Simulation summary

compound & symmetry & case & measured & theory & remark & result \\
\hline
the reaction AlClI* → AlI* + Cl* on Al-terminated θ-CuAl2(001) & - & - & - & rev-vdW-DF2 & - & Al-Cl distance in the transition state (breaking bond) 2.70 Å; magnitude of the transition state's imaginary frequency (rigid slab) 25 cm-1; net Bader charge on the adsorbate in the transition state -1.03 e; zero-point correction to the forward barrier -0.02 eV \\
gas-phase elimination of an atomic oxygen anion from SO2(OH)⁻ to leave SO(OH) & - & - & - & ωB97M-V//ωB97X-D3(BJ) & not checked against measurements & dissociation energy at 0 K 5.53 eV \\
dissociation of adsorbed cyclo[C(CCH)CHCH(O)CHCHCH] into cyclo[C(CC)CHCH(O)CHCHCH]* and H* on Mo(111) & - & - & - & harmonic transition-state theory on optB88-vdW//rev-vdW-DF2 & the same calculation in rev-vdW-DF2 missed its lab check on barriers & log10 of the forward rate constant in s⁻¹ (200 °C) 10.5; log10 of the forward rate constant in s⁻¹ (300 °C) 11.0; log10 of the forward rate constant in s⁻¹ (400 °C) 11.4; log10 of the backward rate constant in s⁻¹ (300 °C, per site at unit coverages) 4.7 \\
CsCl-type RuAl Σ3 (111)[1-10] symmetric tilt boundary with P replacing Al & - & boundary loaded with 3.24 solute atoms per nm² & - & PBEsol + Landauer transport & the same calculation in r2SCAN missed its lab check on pure metals' clean boundaries; may not be converged & specific resistance added to the clean boundary's -0.040 fΩ m²; specific resistance 1.46 fΩ m²; mean electron reflection probability 66.8 %; Landauer conductance per area 0.4593 ×10¹⁵ S/m² \\
gas-phase oxidative addition Rh(MeCp) + Si2H6 → Rh(MeCp)(SiH3)2 & - & - & - & transition-state theory with Eckart tunneling on ωB97M-V//ωB97X-D3(BJ) & this method missed its lab check on rates; in ωB97M-V at 300 °C it's limited by collisions, so only an upper bound; needs a change of spin, so may be far slower; overstated, as the saddle lies below the reactants; may be far slower at low pressure; a path in another spin may be far faster & log10 of the reaction probability per collision (100 °C, triplet path, high-pressure limit) 0.0; log10 of the reaction probability per collision (200 °C, triplet path, high-pressure limit) 0.0; log10 of the reaction probability per collision (300 °C, triplet path, high-pressure limit) 0.0; log10 of the reaction probability per collision (400 °C, triplet path, high-pressure limit) 0.0 \\
2,2,6,6-tetramethyl-3,5-heptanedione (enol) adsorbed on TiN(111), with a full layer of NH in the places of the next N & - & coverage 0.68 per nm², intact & - & r2SCAN+rVV10 & not checked against measurements; an idealized termination & adsorption energy (negative if bound) -0.83 eV \\
pyrite-type PtBi2 & - & r2SCAN-relaxed structure & - & hybrid DFT (HSE06) & without dispersion, so weakly bound layers or chains may lie too far apart & ballistic conductance per area (across the (001) plane) 0.245 ×10¹⁵ S/m²; ballistic conductance per area (across the (110) plane) 0.241 ×10¹⁵ S/m²; ballistic conductance per area (across the (111) plane) 0.239 ×10¹⁵ S/m² \\
a-InGaZnO (In:Ga:Zn = 1:1:4) & - & H atom (neighbours Zn at 1.62 Å (which has 3 O), Zn at 1.71 Å (3 O); nearest O at 2.56 and 2.58 Å) at an O vacancy holding two H (charge 0; as two H on metals; the missing O was bonded to 1 In and 3 Zn; nearest metals Zn at 1.9 Å, Zn at 2.1 Å, Zn at 2.3 Å, In at 2.6 Å and Zn at 3.1 Å) & - & LAK on r2SCAN geometries & such values missed their lab check, which had only other elements; a learned potential made the glass & quadrupole coupling C_Q of ²H 0.058 MHz; field-gradient asymmetry η 0.64 \\
gas-phase electron-impact dissociative ionization GaH(PH3) + e⁻ → PH3⁺ + GaH + 2e⁻ & - & - & - & CCSD(T)//ωB97X-D3(BJ) & not checked against measurements & thermochemical threshold energy at 0 K 9.99 eV \\
an isolated pair of neutral As and Sb atoms & - & lowest electronic state found, relative to the separate atoms & - & scalar-relativistic Hartree-Fock & not checked against measurements & interaction energy (2.2 Å apart) -0.259 eV \\
Mg2Ni3Si & R-3m & - & a = 5.004, c = 11.089 Å & RPBE & - & lattice constant a 5.0534 Å; lattice constant c 11.1571 Å \\
Ir & Fm-3m & free-standing 0.67 nm thick (111) film, 3 atomic layers thick, top surface covered by an ordered chlorine overlayer at 7.8 atoms nm⁻² & - & DFT (r2SCAN) & this method missed its lab check on elements' work functions & work function (mean of the top and bottom faces) 5.55 eV \\
gas-phase dissociative electron attachment e⁻ + InH2(NHMe) → InH(NHMe)⁻ + H & - & - & - & B2GP-PLYP-D3(BJ)//ωB97X-D3(BJ) & not checked against measurements & thermochemical threshold energy at 0 K 1.43 eV \\
(10-10)-oriented 180° domain wall in Al0.750Gd0.250N with the wurtzite structure & - & IDB* boundary (zigzag), random-alloy model with 216 sites, one configuration only & - & PBEsol on r2SCAN+rVV10 geometries & not checked against measurements & wall energy 111 mJ/m²; mean barrier for the wall to move one step, held flat 395 mJ/m² \\
reaction Rh(acac)(cod)* → Rh(cyclo[CH2CH2CHCHCH2CHCHCH])(acac)* + H* on Rh(111) precovered with 3.8 NH per nm² & - & 1.57 nm² cell, acac: acetylacetonate, cod: 1,5-cyclooctadiene & - & harmonic transition-state theory on r2SCAN+rVV10//rev-vdW-DF2 & the same calculation in rev-vdW-DF2 missed its lab check on clean surfaces' barriers; any barrier to entering the layer is left out; the slab's lower magnetic state isn't used; may be too fast, as any rise to the separated fragments isn't counted & log10 of the reaction probability per collision from the gas (300 °C, if the layer doesn't block it) 0.0 \\
ZrSiO4 & I41/amd & vacancy on the O sublattice (V_O), most favourable atomic arrangement for each defect charge & - & hybrid DFT (HSE06) & not checked against measurements & change in formation energy at a hydrostatic volume change of -1.5% (charge +2, Fermi level at the valence band top) 44 meV; change in formation energy at a hydrostatic volume change of +1.5% (charge +2, Fermi level at the valence band top) -55 meV; change in formation energy at -2% biaxial strain in the (001) plane (charge +2, Fermi level at the valence band top) 58 meV; change in formation energy at +2% biaxial strain in the (001) plane (charge +2, Fermi level at the valence band top) -90 meV; change in formation energy at -1% strain under uniaxial stress along [100] in the most favourable orientation (charge +2, Fermi level at the valence band top) -67 meV; change in formation energy at +1% strain under uniaxial stress along [100] in the most favourable orientation (charge +2, Fermi level at the valence band top) -114 meV \\
an adatom of Ti on free-standing monolayer WS2 (2H) under 4% biaxial tension & - & - & - & hybrid DFT (HSE06) & a charge is only barely stable & highest stable charge 2 e; lowest stable charge 0.00 e \\
InGaZnO4 in the amorphous state & - & Ga atom (bonded to 4 O; 3.72 Å from the defect) at interstitial H (charge -1; as H on metal; nearest metals Zn at 1.6 Å, Zn at 1.8 Å, In at 2.7 Å, In at 2.7 Å and Zn at 3.2 Å) & - & DFT (r2SCAN) & not checked against measurements; a learned potential made the glass; usually not the lowest form at this charge; includes a lasting rearrangement of the glass; without the cell's charged background, about 0.2 eV higher per unit of positive charge; with the core hole its sign may differ & initial-state Ga 1s binding-energy shift (relative to its element's mean in the defect-free film) -0.29 eV; initial-state Ga 1s binding-energy shift (relative to the same atom without the defect) -0.10 eV \\
amorphous HfO2 with 6.7 OH per nm² & - & reaction [C6H5N]H* + Ru(EtCp)2 → [C6H5N]Ru(EtCp)* + EtCpH (Ru(EtCp)2 = bis(ethylcyclopentadienyl)ruthenium) at a full inhibitor layer of aniline (bound by aniline + OH* → C6H6N* + H2O; 4.2 per nm²), less one molecule per cell,, 1.19 nm² cell, gas at 10 Pa & - & transition-state theory on ωB97M-V//r2SCAN+rVV10 & not checked against measurements; one patch of a glass that a learned potential made; with estimated vibrations & log10 of the rate constant of the reaction from the adsorbed state in s⁻¹ (250 °C) -17.5 \\
gas-phase reaction WF5(OSiMe3) → WF5 + OSiMe3 & - & - & - & a collision-limit estimate on ωB97M-V//PBE0-D3(BJ) & not checked against measurements; unsure, as CCSD(T) disagrees & log10 of an upper bound on the high-pressure rate constant in s⁻¹ (200 °C) -28.4; log10 of an upper bound on the high-pressure rate constant in s⁻¹ (300 °C) -20.0; log10 of an upper bound on the high-pressure rate constant in s⁻¹ (400 °C) -14.1 \\
MgO & Fm-3m & P on O's site, charge 0, spin 1/2, about D3d symmetry, nucleus: O with 6 Mg at 2.06 to 2.15 Å, 3.08 Å from the atom with the most spin, mean of 6 alike & - & hybrid DFT (HSE06) & - & isotropic ¹⁷O hyperfine coupling a 2.27 MHz; axial ¹⁷O hyperfine coupling b (A∥ = a + 2b) -0.07 MHz; quadrupole coupling eQVzz/h of ¹⁷O 1.16 MHz; field-gradient asymmetry η 0.58; net spin on the atom (in its Voronoi cell) -0.002 electrons; net p spin on the atom (in its PAW sphere) -0.001 electrons \\
interstitially dissolved F at the [001] symmetric tilt Σ5 (210) boundary in CsCl-type NiAl & - & 0.73 nm² per solute atom & - & RPBE & not checked against measurements & Rice-Wang change in the work of separation per solute atom (negative if embrittling) (solute at its most stable site on either fracture surface) -2.88 eV \\
N dopant on the O site at the 180° (100) domain wall in orthorhombic Pca2_1 HfO2 & - & with the tetragonal pattern reversed and the polar layers in register, charge -1, defect at (0.25, 0.25, 0.25) of the non-polar parent's cell, 4-fold O site, one defect per 51 Å² of wall & - & HSE06 on r2SCAN+rVV10 geometries & not checked against measurements; uncorrected for its images' field, which can attract the wall & binding energy to the wall (positive if they attract) -0.008 eV; size of its energy difference between the two domains 0.002 eV \\
bare W(110) & - & reaction Mo(NtBu)2(NMe2)2 → Mo(NtBu)(NMe2)2* + NtBu* (Mo(NtBu)2(NMe2)2 = bis(tert-butylimido)bis(dimethylamido)molybdenum) at a full inhibitor layer of pyridine (bound by pyridine → C5H4N* + ½ H2; 4.7 per nm²), 1.48 nm² cell, gas at 10 Pa & - & transition-state theory on r2SCAN+rVV10 & not checked against measurements; a surface atom is drawn up, over an unknown barrier; from a constrained structure, not a true saddle; the final products' energy is unknown; with estimated vibrations & log10 of the net rate per site in s⁻¹, ignoring competing reactions (150 °C) -73.5; log10 of the net rate per site in s⁻¹, ignoring competing reactions (250 °C) -60.7; log10 of the net rate per site in s⁻¹, ignoring competing reactions (350 °C) -52.0 \\
Ba3Ge5 & Cmcm & r2SCAN structure, axes b < a < c & - & DFT (r2SCAN) & - & ballistic conductance per area (across the (111) plane) 0.210 ×10¹⁵ S/m² \\
benzene adsorbed on bare β-Mo2N(001) & - & molecularly adsorbed at 0.69 per nm² & - & r2SCAN+rVV10 & this method missed its lab check; the surface is metastable, as it has a lower form & adsorption energy (negative if bound) -2.72 eV \\
alpha-quartz SiO2 & - & Re-on-Si substitution (Re_Si), overall spin moment 4 μB when the defect charge is -1, 3 μB when it is -2, metastable arrangement when it is -1 & - & DD-r2SCAN & a lower electronic state was found; such values missed their lab check & relaxation energy (charge -1, from the geometry of charge -2) 3.65 eV; relaxation energy (charge -2, from the geometry of charge -1) 2.53 eV \\
interfacial Ag in the Cu(111)/TaN(111) coincidence cell (rocksalt TaN terminated by Ta) & - & area per solute 0.72 nm², supercell with 13:9 surface cells, rotation angle 13.9°, in-plane strains in TaN of -2.3% and -2.3% & - & DFT (r2SCAN) & not checked against measurements; an idealized interface, with no sites tried inside the TaN; the partner has distorted; the conductor would break within itself first & free-surface segregation energy from a substitutional site in bulk Cu (negative if bound) (solute on the TaN fracture surface) -0.98 eV \\
the Σ83 (735)[11-2] symmetric tilt grain boundary in fcc Cu & - & - & - & DFT (PBEsol) & the same calculation in r2SCAN missed its lab check & grain boundary energy 1.043 J/m² \\
the reaction cyclo[C(CH(CH3)2)CHCC(CH3)(O)CHCH]* + O* → cyclo[C(CH(CH2)(CH3))CHCC(CH3)(O)CHCH]* + OH* on Ru(10-15) & - & - & - & harmonic transition-state theory on optB88-vdW//rev-vdW-DF2 & the same calculation in rev-vdW-DF2 missed its lab check on barriers & log10 of the forward rate constant in s⁻¹ (200 °C, per site at unit coverages) -1.6; log10 of the forward rate constant in s⁻¹ (300 °C, per site at unit coverages) 0.8; log10 of the forward rate constant in s⁻¹ (400 °C, per site at unit coverages) 2.6; log10 of the backward rate constant in s⁻¹ (300 °C, per site at unit coverages) 0.7 \\
solid Cu(thd)2 & - & molecular solid, space group: P21/c, formula units per primitive cell: 2 & - & PBE0-D4//rev-vdW-DF2 & the same calculation in rev-vdW-DF2 missed its lab check on differences between like compounds & static sublimation energy (no vibrations) 127.7 kJ/mol; sublimation enthalpy at 298 K 124.4 kJ/mol; D4 dispersion part of the static sublimation energy 144.4 kJ/mol \\
the reaction CH3CH(CH3)OH* → CH3CH(CH3)O* + H* on Si-terminated C54-TiSi2(111) & - & - & - & r2SCAN+rVV10//rev-vdW-DF2 & not checked against measurements & reaction energy (each species adsorbed separately) -0.94 eV \\